Computed values

3C-carborundum (space group F-43m, cubic) by DFT-PBEsol → volume 10 Å³ per atom [lab value: volume = 10.35 Å³/atom (diffraction)]
Cr3P2Ru3 (space group Pm, monoclinic) by DFT (LDA) → volume 12 Å³ per atom